{"compound": "NaNO2", "space_group": "Imm2", "measured": "bulk modulus 21.9 GPa (single crystal, diamond-anvil single-crystal XRD)", "method": "LDA, Reuss's bound, as under hydrostatic pressure", "B0 [GPa]": 33}
{"compound": "KPb2Cl5", "space_group": "P21/c", "method": "optB86b-vdW", "remark": "it relaxed far from the starting structure", "B0 [GPa]": 27}
{"compound": "tetragonal zinc difluoride", "measured": "bulk modulus 105.2 GPa (adiabatic)", "method": "HSE06+D3", "B0 [GPa]": 115}
{"compound": "cubic yttrium(III) oxide", "space_group": "Ia-3, no. 206", "measured": "bulk modulus 146 GPa (powder, equation of state)", "method": "r2SCAN0", "B0 [GPa]": 156}
{"compound": "chalcopyrite cadmium germanium arsenide", "space_group": "I-42d, no. 122", "measured": "bulk modulus 70 GPa", "method": "HSE06+D3", "B0 [GPa]": 70}
{"compound": "rhombohedral Sb", "space_group": "R-3m", "measured": "bulk modulus 42 GPa (trigonal)", "method": "vdW-DF2", "B0 [GPa]": 20}
{"compound": "lutetium nickel borocarbide (LuNi2B2C)", "space_group": "I4/mmm, no. 139", "method": "PET-MAD, Reuss's bound at 300 K, on a structure that the potential relaxed and DFT didn't", "B0 [GPa]": 166}
{"compound": "inyoite (CaB3O3(OH)5·4H2O)", "method": "revPBE", "remark": "it relaxed far from the starting structure", "B0 [GPa]": 13}
{"compound": "rhombohedral boron carbide", "measured": "bulk modulus 253.7 GPa (298 K)", "method": "PET-MAD, Reuss's bound at 300 K, on a structure that the potential relaxed and DFT didn't", "B0 [GPa]": 208}
{"compound": "fcc calcium", "space_group": "Fm-3m, no. 225", "measured": "bulk modulus 17.2 GPa (fcc, 298 K, annealed)", "method": "rev-vdW-DF2", "B0 [GPa]": 17}
{"compound": "wurtzite-derived beryllium silicon nitride", "method": "r2SCAN0", "B0 [GPa]": 248}
{"compound": "cesium tetrachlorocuprate(II) (Cs2CuCl4)", "space_group": "Pnma, no. 62", "measured": "bulk modulus 15 GPa", "method": "revPBE+D3", "B0 [GPa]": 11}
{"compound": "γ-titanium aluminide", "measured": "TiAl (γ, P4/mmm): bulk modulus 110 GPa (298 K)", "method": "MS2", "B0 [GPa]": 115}
{"compound": "post-perovskite calcium iridate", "measured": "bulk modulus 180.2 GPa (powder, in situ x-ray diffraction under pressure)", "method": "r²SCAN", "B0 [GPa]": 180}
{"compound": "ErPdBi", "space_group": "F-43m, no. 216", "method": "PBEsol", "B0 [GPa]": 92}
{"compound": "monoclinic zirconium oxide", "measured": "bulk modulus 210 GPa (ZrO2 type, 7-coordinated)", "method": "HSE06, Reuss's bound, as under hydrostatic pressure", "B0 [GPa]": 201}
{"compound": "K2Ca(CO3)2", "space_group": "R-3m, no. 166", "measured": "bulk modulus 48.8 GPa (single crystal, 298 K, single-crystal synchrotron XRD in helium to 6 GPa)", "method": "PBE", "B0 [GPa]": 41}
{"compound": "calcite-type ferrous carbonate", "measured": "bulk modulus 123.7 GPa (siderite, isotropic polycrystal average)", "method": "MS2", "B0 [GPa]": 166}
{"compound": "Ba", "space_group": "Im-3m", "measured": "bulk modulus 10.3 GPa (bcc, 298 K, annealed)", "method": "HSE06+D3", "B0 [GPa]": 9}
{"compound": "Nb2CAs MAX phase", "measured": "bulk modulus 224 GPa (MAX phase)", "method": "BEEF-vdW", "B0 [GPa]": 201}
{"compound": "Zr2InC MAX phase", "measured": "bulk modulus 127 GPa (211 MAX phase, hexagonal, powder, high-pressure XRD in DAC)", "method": "PBE0", "B0 [GPa]": 130}
{"compound": "smithsonite (zinc carbonate)", "measured": "bulk modulus 124 GPa", "method": "PET-MAD, Reuss's bound at 300 K, on a structure that the potential relaxed and DFT didn't", "B0 [GPa]": 116}
{"compound": "body-centered cubic vanadium", "measured": "bulk modulus 161.9 GPa (298 K)", "method": "PET-OMAD, Reuss's bound at 300 K, on a structure that the potential relaxed and DFT didn't", "B0 [GPa]": 159}
{"compound": "nickel (Ni)", "measured": "bulk modulus 190.3 GPa (mean of published measurements)", "method": "optB88-vdW", "B0 [GPa]": 202}